Computed values

compound & space group & system & theory & remark & result & observed \\
\hline
BrClLi$_2$ & P3m1, #156 & - & GW (G₀W₀@PBEsol) & - & calculated min. direct gap 7.719 eV & - \\
NbMo3S7Se & P3m1 & at 2 GPa & PBE+D3(BJ) & - & volume 17 Å³ per atom & - \\
dolomite-type B$_2$MgO$_6$Sn & - & - & PBE & - & minimum optical phonon frequency ω$_{min}$ at the Γ point (imaginary modes negative) 207.8 1/cm; average electronic part of the relative permittivity 3.382; static refractive index n(0) averaged over directions 1.839; optical anisotropy Δn (n$_e$ − n$_o$) -0.157 & - \\
HfO$_6$SnZn$_2$ & R3, #146 & -0.5% uniaxial deformation along [11-20] & PBEsol & - & volume 11 Å³ per atom & - \\
Pt2Ni3Cu5 & C2/m & - & WC & doubtful & average DOS within approximately ±0.2 eV of the Fermi level 0.665 states/eV per atom & - \\
B27 SiTi & - & -1% uniaxial deformation along [100] & MACE-MPA-0 (machine-learned potential) & - & strain energy E$_s$ 0.613 meV/atom; uniaxial stress (+ tensile, − compressive) -1.370 GPa & - \\
Cr3Si-type Nb$_3$Sb & - & -1% (111) biaxial strain & PBEsol & - & average DOS within approximately ±0.2 eV of the Fermi level 0.576 states/eV per atom; strain energy E$_s$ 3.385 meV/atom; mean biaxial stress (tension positive) -3.097 GPa & - \\
ThCoGa4 & Cmcm & -3% uniaxial strain along [001] & r2SCAN & - & longest Ga bond length in the first coordination shell 3.193 Å; mean transverse strain ε$_{trans}$ 0.995 % & - \\
AgSn2 & Fm-3m & - & LDA & - & elastic modulus C$_{11}$ 97.80 GPa; elastic modulus C$_{12}$ 63.48 GPa; elastic modulus C$_{44}$ -1.28 GPa & - \\
BaMoO$_8$P$_2$ & C2/m, #12 & - & MACE-MPA-0 (machine-learned potential) & - & volume 15 Å³ per atom & volume = 14.06 Å³/atom (diffraction) \\
ordered MgS$_{0.25}$Se$_{0.25}$Te$_{0.5}$ & Pm & ordered, space group Pm, 62% unlike pairs & PBEsol & - & volume 28 Å³ per atom & - \\
GeO$_8$Si$_2$Sn & Immm, #71 & 6 GPa & PBEsol & without LO-TO splitting & highest optical phonon frequency at Γ 909 1/cm & - \\
La$_3$Tl & Pm-3m, #221 & - & PBEsol & - & volume 31 Å³ per atom & volume = 33.75 Å³/atom (diffraction) \\
MgO$_{10}$Sn$_4$Zn & Amm2, #38 & - & PBEsol & - & calculated min. direct gap 1.321 eV & - \\
Hf$_2$O$_8$TiZr & Pm, #6 & +4.5% (010) biaxial strain & PBEsol & - & calculated E$_{gap}$ 2.8 eV & - \\
CoFePt$_2$ & Fm-3m, #225 & - & EAM (force field) & not the ground state & volume 12 Å³ per atom & - \\
AlInSb$_2$ & P3m1, #156 & - & PET-OMAD-S (machine-learned potential) & - & volume 32 Å³ per atom & - \\
AlGaSb$_2$ & R3m, #160 & 0.5 GPa & SevenNet-l3i5 (machine-learned potential) & - & volume 30 Å³ per atom & - \\
Al2AsP & P3m1 & - & GW (G₀W₀@LDA) & - & calculated min. direct gap 2.337 eV & - \\
GaGe$_2$V & P3m1, #156 & - & PET-OMat-S (machine-learned potential) & without LO-TO splitting & highest optical phonon frequency at Γ 241 1/cm & - \\
Fe2Pt3Co3 & Cmmm & at 20 GPa & PBE & - & average DOS within approximately ±0.2 eV of the Fermi level 0.767 states/eV per atom; spin polarisation of the electronic states near the Fermi level -31.62 %; largest local magnetic moment (spin contribution) 2.765 μ_B & - \\
Mg2Cd3Zn3O8 & P3m1 & +2.4% uniaxial strain along [0001], other dimensions held & LDA & - & effective mass of electrons 0.13 m_0 & - \\
L1₁-ordered CuPt & - & - & PW91 & - & average v$_F$ 7.646 10⁵ m/s & - \\
LiNaNb$_2$S$_6$ & R32, #155 & - & vdW-DF-C09 & - & average DOS within approximately ±0.2 eV of the Fermi level 0.132 states/eV per atom & - \\
HfO$_4$W & P4/mmm, #123 & ε$_{biax}$ = +3% in the (110) plane, all other strains zero & rSCAN & - & average DOS within approximately ±0.2 eV of the Fermi level 0.782 states/eV per atom & - \\
NbZrO4 & P-4m2 & - & PBE & - & formation energy from the elements -2.8 eV per atom & - \\
La6HgInC2 & P4/mmm & - & AM05 & - & volume 27 Å³ per atom & - \\
rock-salt LuBi & Fm-3m & - & PBEsol & - & volume 29 Å³ per atom & - \\
tetragonal OSn & - & -0.75% (001) biaxial strain & PBE+D3(BJ) & without LO-TO splitting & highest optical phonon frequency at Γ 463 1/cm & - \\
AsGaInSb & P222$_1$, #17 & - & PW91 & - & calculated E$_{gap}$ 0.0 eV & - \\
alpha-Bi & - & - & PET-MAD-S 1.6 (machine-learned potential) & - & minimum optical phonon frequency ω$_{min}$ at the Γ point (imaginary modes negative) 85.13 1/cm & - \\
Na2Mn3VO8 & R-3m & at 2 GPa & PBEsol & - & volumetric strain -1.427 % & - \\